Calculations on Sn3CeO8 (Pm-3m) with r²SCAN (remark: doubtful: the cell and its end members may not have kept one structure) yield a ΔH_mix relative to CeO2 (Fm-3m) and SnO2 (Fm-3m) of 100.9 meV/atom.
With r2SCAN0, we obtain for magnesium telluride (R3m) ((0001)-plane biaxial strain: +0.5%) (remark: doubtful: the k-mesh, or the interpolation on it, may be too coarse) a calculated energy band gap of 4.19 eV. In experiments on unstrained MgTe (phase not stated), the band gap is 3.5 eV (approximate value).
Calculations on costibite (cobalt sulfoantimonide) with HSE06 yield a ΔEf of -0.37 eV per atom.
Calculations on Cd4Mo (Im-3m) (with the lattice vectors of MoIn4) with PBEsol yield a calculated energy band gap of 0.00 eV.
With HSE06, we obtain for B20 RuGe (P213) (remark: doubtful) a calculated energy band gap of 0.56 eV. As measured, it has a band gap of 0.15 eV (B20 cubic, ceramic, electrical resistivity).
With EAM (force field), we obtain for Ta2PtAl3 (R-3m) (remark: doubtful: it relaxed to a cell whose proportions differ from the given one's by over 8%) a G_VRH of 32.46 GPa, a Hill-averaged Young's modulus of 90.03 GPa, a stiffness matrix element C11 of 174.1 GPa, a stiffness matrix element C12 of 115.3 GPa, a stiffness matrix element C13 of 108.1 GPa and a stiffness matrix element C33 of 182.6 GPa.
Calculations on Pt5Hf (Cmmm) with SevenNet-0 (machine-learned potential) yield a G_VRH of 30.28 GPa, a Hill-averaged Young's modulus of 86.50 GPa, a ν_VRH of 0.428, an isotropic aggregate VP of 3.511 km s⁻¹, a transverse wave speed cT in a polycrystalline solid of 1.244 km s⁻¹ and a Debye temperature derived from elastic moduli of 165.9 K.
Calculations on Pb2Se3 (R-3m) with rVV10 yield a lowest optical phonon frequency at Γ (imaginary shown as negative) of 37.08 1/cm.
Calculations on W3Te5Se (Cm) with r2SCAN+rVV10 yield a lowest optical phonon frequency at Γ (imaginary shown as negative) of 34.46 1/cm.
Calculations on Zn2Ru2NbHf3 (I4mm) with HSE06 yield an isotropic aggregate VP of 4.683 km s⁻¹, a transverse wave speed cT in a polycrystalline solid of 2.443 km s⁻¹ and a Debye temperature derived from elastic moduli of 316.4 K.
Calculations on Rh3Nb (Pm-3m) ((110)-plane biaxial strain: +3%) with PBEsol yield a mean atomic volume of 14.8 Å3/atom. In the lab, unstrained Rh3Nb (Pm-3m) shows a volume of 14.34 Å³/atom (diffraction).
With PET-OMAD-S (machine-learned potential), we obtain for SnGe4 (C2/m) a mean atomic volume of 25.0 Å3/atom.